Calculated properties

formula  symmetry  case  lab value  theory  remark  result
Ta4Ti2N3  C2/m, no. 12  -  -  MACE-MPA-0 (machine-learned potential)  -  Hill-averaged shear modulus GH 109.9 GPa; aggregate Young's modulus Y (VRH) 291.1 GPa; VRH Poisson's ratio 0.324; vL (polycrystal) 5.903 km s⁻¹; transverse wave speed cT in a polycrystalline solid 3.013 km s⁻¹; Debye temperature derived from elastic moduli 426.1 K
Ti (titanium)  Im-3m, no. 229  -  shear modulus 15.3 GPa (β (bcc), 1273 K, average computed from measured single-crystal constants); Ti (P63/mmc): Young's modulus 115.7 GPa (293 K), Poisson's ratio 0.34 (>99% purity)  SevenNet-0 (machine-learned potential)  doubtful: the cell is unstable against strain in DFT  Hill-averaged shear modulus GH 7.10 GPa; aggregate Young's modulus Y (VRH) 20.77 GPa; c11 96.98 GPa; c12 91.70 GPa; c44 13.40 GPa; VRH Poisson's ratio 0.463
delafossite copper aluminum dioxide  R-3m, no. 166  -  -  PBEsol+D3  -  Hill-averaged shear modulus GH 71.97 GPa; aggregate Young's modulus Y (VRH) 190.8 GPa; c11 311.8 GPa; c12 73.89 GPa; c13 88.37 GPa
Mg3ZnSe4  Pm-3m  -  -  DFT-PBE  -  Hill-averaged shear modulus GH 39.35 GPa; aggregate Young's modulus Y (VRH) 97.76 GPa; c11 114.1 GPa; c12 37.74 GPa; c44 40.15 GPa; VRH Poisson's ratio 0.242
Sc5Y2N7  R-3m  -  -  PET-OMat-S (machine-learned potential)  -  Hill-averaged shear modulus GH 136.8 GPa; aggregate Young's modulus Y (VRH) 327.6 GPa; c11 363.3 GPa; c12 94.43 GPa; c13 81.73 GPa; c33 379.9 GPa
Ge4Si  R-3m, no. 166  -  -  DFT-r2SCAN  -  Hill-averaged shear modulus GH 58.81 GPa; aggregate Young's modulus Y (VRH) 140.5 GPa; c11 162.9 GPa; c12 38.36 GPa; c13 28.99 GPa
Zn4GeSiO8  I-4, no. 82  -  -  DFT-PBEsol  -  Hill-averaged shear modulus GH 40.11 GPa; aggregate Young's modulus Y (VRH) 109.1 GPa; c11 160.4 GPa; c12 116.1 GPa; c13 113.2 GPa
Ce2YO3  P-3m1, no. 164  -  -  DFT-PBEsol  -  Hill-averaged shear modulus GH 92.93 GPa; aggregate Young's modulus Y (VRH) 234.3 GPa; c11 277.3 GPa; c12 84.43 GPa; c13 124.9 GPa; c33 244.8 GPa
In4PAs3  R3m  -  -  GFN1-xTB (tight binding)  -  Hill-averaged shear modulus GH 15.86 GPa; aggregate Young's modulus Y (VRH) 43.47 GPa; c11 81.29 GPa; c12 45.46 GPa; c13 40.87 GPa; c33 86.86 GPa
Sc2BiAlO6  R3  -  -  MACE-MPA-0+D3(BJ) (machine-learned potential)  -  Hill-averaged shear modulus GH 62.43 GPa; aggregate Young's modulus Y (VRH) 165.7 GPa; c11 266.8 GPa; c12 137.9 GPa; c13 106.3 GPa; c33 219.6 GPa
Ti4Ru5Ni  P4/mmm, no. 123  -  -  MACE-MPA-0 (machine-learned potential)  -  Hill-averaged shear modulus GH 92.08 GPa; aggregate Young's modulus Y (VRH) 242.3 GPa; c11 358.6 GPa; c12 158.4 GPa; c13 150.2 GPa; c33 336.7 GPa
YAgF4  R-3m, no. 166  -  -  SevenNet-0 (machine-learned potential)  -  Hill-averaged shear modulus GH 20.60 GPa; aggregate Young's modulus Y (VRH) 55.88 GPa; c11 124.7 GPa; c12 60.68 GPa; c13 41.84 GPa; c33 74.63 GPa
CdHgZn2S4  P3m1  -  -  MACE-MPA-0 (machine-learned potential)  -  Hill-averaged shear modulus GH 20.47 GPa; aggregate Young's modulus Y (VRH) 54.80 GPa; c11 82.08 GPa; c12 43.05 GPa; c13 37.96 GPa; c33 111.0 GPa
Mn2TiSnO6  R3, no. 146  -  -  rigid-ion Morse (force field)  -  Hill-averaged shear modulus GH 92.38 GPa; aggregate Young's modulus Y (VRH) 235.2 GPa; c11 305.1 GPa; c12 112.7 GPa; c13 113.2 GPa; c33 268.9 GPa
CdCoO2  R3m  -  -  MACE-MPA-0 (machine-learned potential)  not the ground state  Hill-averaged shear modulus GH 21.52 GPa; aggregate Young's modulus Y (VRH) 60.78 GPa; c11 155.4 GPa; c12 99.82 GPa; c13 83.81 GPa; c33 197.3 GPa
In2GaPAs2  Imm2  -  -  DFT-PBE  -  Hill-averaged shear modulus GH 31.16 GPa; aggregate Young's modulus Y (VRH) 78.71 GPa
V4ZrN5  R-3m, no. 166  -  -  PET-OMat-S (machine-learned potential)  -  Hill-averaged shear modulus GH 115.4 GPa; aggregate Young's modulus Y (VRH) 302.4 GPa; c11 384.0 GPa; c12 172.1 GPa; c13 226.4 GPa; c33 388.0 GPa
Mg3Cd2ZnSe6  P1, no. 1  ordering with P1 symmetry, 60% of pairs unlike  -  SevenNet-0+D3(BJ) (machine-learned potential)  -  Hill-averaged shear modulus GH 15.03 GPa; aggregate Young's modulus Y (VRH) 41.00 GPa; highest Γ-point phonon frequency of the simulation cell 287.4 cm⁻¹; energy relative to the Cm ordering with 40% unlike pairs -4.333 meV atom⁻¹; VRH Poisson's ratio 0.364; vL (polycrystal) 3.996 km s⁻¹
YScAlN3  P3m1, no. 156  -  -  PET-OMAD-S+D3(BJ) (machine-learned potential)  -  Hill-averaged shear modulus GH 130.4 GPa; aggregate Young's modulus Y (VRH) 322.0 GPa; c11 378.5 GPa; c12 127.0 GPa; c13 95.40 GPa; c33 429.1 GPa
Cu  Fm-3m  -  shear modulus 47 GPa (298 K), Young's modulus 130 GPa (fcc, 298 K), C11 168.4 GPa (cubic, single crystal, 298 K), C12 121 GPa (single crystal, 300 K), C44 75 GPa (from elastic measurements), Poisson's ratio 0.363 (four-point resistance during three-point bending)  MEAM (force field)  -  Hill-averaged shear modulus GH 51.51 GPa; aggregate Young's modulus Y (VRH) 137.9 GPa; c11 176.4 GPa; c12 125.2 GPa; c44 82.06 GPa; VRH Poisson's ratio 0.339
InGaNAs  P3m1, no. 156  -  -  optB88-vdW  doubtful  Hill-averaged shear modulus GH 25.94 GPa; aggregate Young's modulus Y (VRH) 68.82 GPa; c11 96.43 GPa; c12 41.95 GPa; c13 50.90 GPa; c33 121.5 GPa
TaZrC2  P4/mmm, no. 123  -  -  MACE-MPA-0 (machine-learned potential)  -  Hill-averaged shear modulus GH 218.6 GPa; aggregate Young's modulus Y (VRH) 536.7 GPa; c11 613.1 GPa; c12 219.6 GPa; c13 160.4 GPa; c33 650.7 GPa
Sc2YN3  P-3m1  -  -  SevenNet-0 (machine-learned potential)  -  Hill-averaged shear modulus GH 103.6 GPa; aggregate Young's modulus Y (VRH) 262.8 GPa; c11 323.4 GPa; c12 122.4 GPa; c13 120.0 GPa; c33 327.5 GPa
NaH (sodium hydride)  Fm-3m, no. 225  -  -  rev-vdW-DF2  -  Hill-averaged shear modulus GH 20.62 GPa; aggregate Young's modulus Y (VRH) 47.72 GPa; c11 45.87 GPa; c12 11.86 GPa; c44 23.45 GPa